crystal; symmetry; case; method; remark; result; lab value
PtMoTe4; P-3m1; -; rev-vdW-DF2; -; calculated bandgap energy 0.00 eV; -
LaMnPb2; I4/mmm; -; DFT (PBE); not the ground state; "density of states within about 0.2 eV of the Fermi energy 0.796 states/eV per atom; spin polarisation of the electronic states near the Fermi level -19.07 %; largest on-site spin moment 3.765 μ_B"; -
Heusler MnCo₂Si; -; -; DFT (PBE); -; average volume per atom 11.1 Å^3/atom; volume = 11.09 Å³/atom (diffraction)
orthorhombic MnZnO₂; Pmc2₁, no. 26; -3% isotropic strain within the (001) plane; DFT (PBE); doubtful; "density of states within about 0.2 eV of the Fermi energy 0.063 states/eV per atom; spin polarisation of the electronic states near the Fermi level 74.13 %"; -
orthorhombic ScAg₂FeF₇; Imma, no. 74; -; PBE+U; -; heat of formation -2.71 eV/atom; -
cubic Sr₂ZrTiO₆; Fm-3m, no. 225; uniaxial [111] strain of +2%; PET-OMat-S (machine-learned potential); -; average volume per atom 13.5 Å^3/atom; -
cubic NbNiSi; F-43m, no. 216; using the MoNiSi cell parameters; DFT (PBEsol); -; magnetic moment per atom 0.00 μ_B/atom; -
rhombohedral Mg₂ZrGeO₆; R3, no. 146; -; DFT (PBE); -; ε(0) 15.6; -
InGaTe₂; -; two-dimensional crystal; PBE+D3(BJ); -; calculated bandgap energy 1.30 eV; -
zinc blende ZnO; -; sheared by +1.8% between the [001] and [110] axes; r2SCANh; -; calculated direct band gap 2.010 eV; unstrained ZnO (zinc blende, F-43m): band gap = 3.27 eV
tetragonal MoMn; P4/mmm, no. 123; -; r2SCAN meta-GGA; -; calculated bandgap energy 0.00 eV; -
trigonal Ga₃P₂As; P3m1, no. 156; -; DFT-LDA; -; lowest optical-branch frequency at the BZ center (negative for an imaginary mode) 60.35 cm⁻¹; -
cubic Tl₃FeF₆; Fm-3m, no. 225; -; PBE+U; -; average volume per atom 19.5 Å^3/atom; -
Cd3Zn2S5; R3m; -1% uniaxial strain along [11-20]; DFT (PBE); -; average volume per atom 23.6 Å^3/atom; -
SnSiO4; R-3m; at 8 GPa; r2SCAN meta-GGA; -; volume change -5.910 %; -
hexagonal LiBr; P6₃/mmc, no. 194; -2% isotropic strain within the (10-10) plane; GW (G0W0@PBE); -; calculated bandgap energy 7.09 eV; unstrained LiBr (Fm-3m): band gap = 7.6 eV
monoclinic YScInN₃; C2/m, no. 12; -; PET-MAD-S 1.6 (machine-learned potential); -; "G_VRH 112.3 GPa; modulus of elasticity (Hill average) 277.2 GPa; Poisson's ratio (Voigt–Reuss–Hill average) 0.234; longitudinal sound velocity v_l (polycrystalline) 7.200 km/s; transverse wave speed c_T in a polycrystalline solid 4.241 km/s; θ_D^el 596.8 K"; -
tetragonal CaPbNb₂O₆; P4mm, no. 99; -; DFT (PBEsol); -; average volume per atom 13.0 Å^3/atom; -
SnPbSTe; R3m; at 4.5 GPa; rev-vdW-DF2; -; "cell parameter a 4.248 angstrom; lattice parameter c 20.63 angstrom; crystal density 7.504 g/cm³; nearest-neighbor distance averaged over all atoms 2.928 angstrom; distance from lead to the furthest atom in its first coordination sphere 3.139 angstrom; volume change -7.643 %"; -
orthorhombic Pt₂NiAg₂Cu₇; Pmm2, no. 25; -; SevenNet-l3i5 (machine-learned potential); -; average volume per atom 13.5 Å^3/atom; -
orthorhombic SrCaC₂O₆; Pmc2₁, no. 26; (001) in-plane biaxial strain of +2.25%, no out-of-plane cell relaxation; r2SCAN+D4; -; m_e* 0.87 mₑ; -
orthorhombic AgLiTa₂O₆; Cmmm, no. 65; -; rSCAN; -; average volume per atom 11.8 Å^3/atom; -
SnSi3C2Ge2; Pmm2; -; r2SCAN meta-GGA; -; average volume per atom 16.5 Å^3/atom; -
rhombohedral WSSe; R3m, no. 160; -; PBE+D3(BJ); -; average volume per atom 18.6 Å^3/atom; -